We ran GLLB-SC on zinc-blende CdSe (F-43m) and found that its CBM effective mass is 0.10 m0. Experimentally, CdSe (F-43m) has an electron mass of 0.119 m_e (film, doped, 10.5 nm, 4.2 K, cyclotron resonance).
When ordered AlAs<sub>0.5</sub>Sb<sub>0.5</sub> (P-4m2, no. 115) is calculated with PBE+D3, the CBM effective mass is 0.12 m0.
We ran DFT (PBEsol) on SnGe2N4 (R3m) and found that its CBM effective mass is 0.15 m0.
When HfSi5C6 (P3m1) is calculated with DFT (PBEsol), the CBM effective mass is 1.35 m0.
When Al2PAs (Pm) is calculated with RPBE+D3, the CBM effective mass is 0.31 m0.
When TiZr<sub>2</sub>SiO<sub>8</sub> (Cmm2, no. 35) is calculated with PBE+U (remark: doubtful), the CBM effective mass is 1.60 m0.
When double perovskite Cs2AgInBr6 (Fm-3m) is calculated with r2SCAN meta-GGA, the CBM effective mass is 0.21 m0.
When Mg<sub>3</sub>SnGe<sub>2</sub>Si<sub>2</sub>N<sub>8</sub> (P1, no. 1) is calculated with DFT (PBE) (remark: doubtful), the CBM effective mass is 0.86 m0.
We ran PBE+D3 on Cd2B2O5 (P-1) (+1.5% biaxial strain in the (010) plane, other dimensions held) and found that its CBM effective mass is 0.44 m0.
We ran r2SCAN meta-GGA on ScPb<sub>2</sub>TaO<sub>6</sub> (Pmm2, no. 25) and found that its CBM effective mass is 0.35 m0.
We ran DFT (PBE) on ScAgOS (I-4m2, no. 119) (remark: doubtful: the gap is so narrow that the bands may be inverted) and found that its CBM effective mass is 0.33 m0.
When MgZnIn4O8 (F-43m) is calculated with PBE+U, the CBM effective mass is 0.21 m0.
When WMo3S6Se2 (Cm) (at 2 GPa) is calculated with r2SCAN+D3(BJ) (remark: doubtful), the CBM effective mass is 0.55 m0.
When KBeN (Cmce, no. 64) is calculated with r2SCAN+D4, the CBM effective mass is 0.61 m0.
We ran GFN1-xTB (tight binding) on ordered WS<sub>1.25</sub>Se<sub>0.75</sub> (P3m1, no. 156) (-1% equibiaxial strain in (0001)) and found that its CBM effective mass is 0.86 m0.
When Ge<sub>2</sub>SiN<sub>4</sub> (Pm, no. 6) is calculated with PW91, the CBM effective mass is 0.34 m0.